| Crystal | Symmetry | Case | Functional | Remark | Result | measured |
|---|---|---|---|---|---|---|
| Pb₅Se₅O | C2/m, #12 | - | HSE06 hybrid DFT | - | density of states N(E) averaged over approximately EF ± 0.4 eV 0.334 states/eV per atom | - |
| BaNi4InO7 | F-43m | - | rMS-RPBEl | - | density of states N(E) averaged over approximately EF ± 0.4 eV 0.517 states/eV per atom; electron spin polarization in an energy window around EF -99.27 %; highest spin magnetic moment among all atomic sites 1.700 Bohr magnetons | - |
| Pd₅Si₂ | C2/c, #15 | pressure: 2 GPa | DFT (PBEsol) | - | density of states N(E) averaged over approximately EF ± 0.4 eV 0.327 states/eV per atom | - |
| Ag₂InSn | P2₁/m, #11 | - | rMS-RPBEl | - | density of states N(E) averaged over approximately EF ± 0.4 eV 0.348 states/eV per atom | - |
| TaW3SSe7 | P3m1 | - | r2SCAN+D3(BJ) | - | density of states N(E) averaged over approximately EF ± 0.4 eV 0.197 states/eV per atom | - |
| La₄Sc₄Ge₄CN | Cmmm, #65 | +2.4% uniaxial deformation along [100], cell otherwise fixed | DFT (PBEsol) | - | density of states N(E) averaged over approximately EF ± 0.4 eV 0.509 states/eV per atom; strain energy per atom 7.098 meV per atom; σ_uniaxial (tensile > 0) 4.381 GPa | - |
| FeCo₃Pd | P1̄, #2 | +1% uniaxial strain parallel to [010] | r2SCAN meta-GGA | - | density of states N(E) averaged over approximately EF ± 0.4 eV 0.793 states/eV per atom; electron spin polarization in an energy window around EF -68.63 %; highest spin magnetic moment among all atomic sites 2.971 Bohr magnetons | - |
| ordered MnCo₂Sn₀.₇₅Si₀.₂₅ | R3̄m, #166 | with the lattice vectors of Mn₄Co₈Ge₃Si | r2SCAN meta-GGA | - | density of states N(E) averaged over approximately EF ± 0.4 eV 0.298 states/eV per atom; electron spin polarization in an energy window around EF 70.15 %; highest spin magnetic moment among all atomic sites 3.265 Bohr magnetons | - |
| Hf₆P₃Se₄S₂ | C2/m, #12 | - | BEEF-vdW | - | density of states N(E) averaged over approximately EF ± 0.4 eV 0.284 states/eV per atom | - |
| Sm₂YMn₄Sn₄ | Immm, #71 | - | r2SCAN meta-GGA | - | density of states N(E) averaged over approximately EF ± 0.4 eV 1.089 states/eV per atom; electron spin polarization in an energy window around EF 21.61 %; highest spin magnetic moment among all atomic sites 5.397 Bohr magnetons | - |
| HgInGa₄Se₈ | P4̄2m, #111 | - | HSE06 hybrid DFT | - | density of states N(E) averaged over approximately EF ± 0.4 eV 0.252 states/eV per atom | - |
| ordered TiMo₀.₅W₀.₅Ag₃Al₃ | Fmmm, #69 | - | mBEEF | - | density of states N(E) averaged over approximately EF ± 0.4 eV 0.653 states/eV per atom | - |
| W10O29 | P2/m | +3.6% shear strain between [001] and [010] | r2SCAN+SOC | - | density of states N(E) averaged over approximately EF ± 0.4 eV 0.108 states/eV per atom | - |
| Mo₃VSe₄Te₄ | Pm, #6 | - | DFT-LDA | - | density of states N(E) averaged over approximately EF ± 0.4 eV 0.396 states/eV per atom | - |
| Y₆Cu₆InGe₂ | C2/m, #12 | pressure: 10 GPa | r2SCAN meta-GGA | - | density of states N(E) averaged over approximately EF ± 0.4 eV 0.556 states/eV per atom | - |
| Ta₃Co₄Ge₄ | Immm, #71 | - | r2SCAN meta-GGA | - | density of states N(E) averaged over approximately EF ± 0.4 eV 0.527 states/eV per atom; Hill-averaged shear modulus GH 105.4 GPa; E_VRH 272.6 GPa; Hill-averaged Poisson ratio 0.293; polycrystalline longitudinal elastic wave velocity vl 5.518 km/s; polycrystalline transverse sound velocity 2.985 km/s | - |
| Pd₅Bi | Cmme, #67 | +2.25% uniaxial strain parallel to [100] | r2SCAN+SOC | - | density of states N(E) averaged over approximately EF ± 0.4 eV 0.696 states/eV per atom | - |
| La₆SbBi₅ | C2/m, #12 | +1.5% uniaxial strain parallel to [100] | SCAN | - | density of states N(E) averaged over approximately EF ± 0.4 eV 0.159 states/eV per atom | - |
| TaRuCoGa | F-43m | - | AM05 | - | density of states N(E) averaged over approximately EF ± 0.4 eV 0.653 states/eV per atom; electron spin polarization in an energy window around EF 30.48 %; highest spin magnetic moment among all atomic sites 0.735 Bohr magnetons | - |
| Pd₂PtNi₃ | R3̄m, #166 | - | DFT (PBEsol) | - | density of states N(E) averaged over approximately EF ± 0.4 eV 1.577 states/eV per atom; electron spin polarization in an energy window around EF -54.48 %; highest spin magnetic moment among all atomic sites 0.785 Bohr magnetons | - |
| LuNiO3 | Pnma | +2.25% shear strain between [010] and [100] | HSE06 hybrid DFT | - | density of states N(E) averaged over approximately EF ± 0.4 eV 0.083 states/eV per atom; electron spin polarization in an energy window around EF 100 %; highest spin magnetic moment among all atomic sites 1.133 Bohr magnetons | LuNiO3 (Pnma): ordered moment 1.4 μB (for Ni, the larger of two Ni sites' moments, at 2 K, by neutron diffraction, on a powder) |
| Pt₄CoRuCu₈ | P2/m, #10 | - | SOGGA | - | density of states N(E) averaged over approximately EF ± 0.4 eV 0.638 states/eV per atom; electron spin polarization in an energy window around EF -19.20 %; highest spin magnetic moment among all atomic sites 1.492 Bohr magnetons | - |
| Zr4NiPt3Ge4 | Pm | -1.5% uniaxial strain along [010] | r2SCAN meta-GGA | - | density of states N(E) averaged over approximately EF ± 0.4 eV 0.275 states/eV per atom; strain energy per atom 2.390 meV per atom; σ_uniaxial (tensile > 0) -2.909 GPa | - |
| TaMnSe₅ | P2₁/m, #11 | +0.75% uniaxial strain parallel to [010] | EV93 | not the ground state | density of states N(E) averaged over approximately EF ± 0.4 eV 0.301 states/eV per atom; electron spin polarization in an energy window around EF 59.55 %; highest spin magnetic moment among all atomic sites 3.607 Bohr magnetons | - |
| Bi₃RuFe₂O₉ | C2/m, #12 | - | r2SCAN meta-GGA | - | density of states N(E) averaged over approximately EF ± 0.4 eV 0.281 states/eV per atom; electron spin polarization in an energy window around EF -67.64 %; highest spin magnetic moment among all atomic sites 4.049 Bohr magnetons | - |
| ordered Ag₅AuIn₁.₅Ga₀.₅ | Pmmm, #47 | - | r2SCAN meta-GGA | doubtful | density of states N(E) averaged over approximately EF ± 0.4 eV 0.343 states/eV per atom | - |
| VMoGe₃As | Cm, #8 | - | DFT (PBEsol) | - | density of states N(E) averaged over approximately EF ± 0.4 eV 0.393 states/eV per atom | - |
| TiMnCo4Pb2 | P4/nmm | on the lattice of TiMnCo4Sn2 | AM05 | - | density of states N(E) averaged over approximately EF ± 0.4 eV 0.610 states/eV per atom; electron spin polarization in an energy window around EF 3.02 %; highest spin magnetic moment among all atomic sites 3.264 Bohr magnetons | - |
| InGa2Te4 | Pm | - | r2SCAN+D3(BJ) | - | density of states N(E) averaged over approximately EF ± 0.4 eV 0.173 states/eV per atom | - |
| ordered Hf₀.₅Zr₀.₅CuGa | P6̄m2, #187 | -0.5% uniaxial strain parallel to [0001] | optB88-vdW | - | density of states N(E) averaged over approximately EF ± 0.4 eV 0.674 states/eV per atom | - |
| Mn₂AlB₂ MAB phase | - | magnetic ordering: UUD | DFT-LDA | - | density of states N(E) averaged over approximately EF ± 0.4 eV 0.617 states/eV per atom; highest spin magnetic moment among all atomic sites 0.001 Bohr magnetons; relative total energy (ferromagnetic start = 0) 0.000 meV per Mn atom; electron spin polarization in an energy window around EF 5.75 % | Mn2AlB2 (Cmmm): ordered moment 0.71 μB (for Mn, 1.6 K, neutron powder diffraction) |
| CoPt₃ | C2/m, #12 | magnetic ordering: UUD | DFT-LDA | - | density of states N(E) averaged over approximately EF ± 0.4 eV 1.371 states/eV per atom; electron spin polarization in an energy window around EF -9.15 %; highest spin magnetic moment among all atomic sites 1.820 Bohr magnetons; energy relative to the state initialized with parallel spins 46.31 meV per Co atom | CoPt3 (Cu3Au type, Pm-3m): ordered moment 1.64 μB (for Co, atomically ordered) |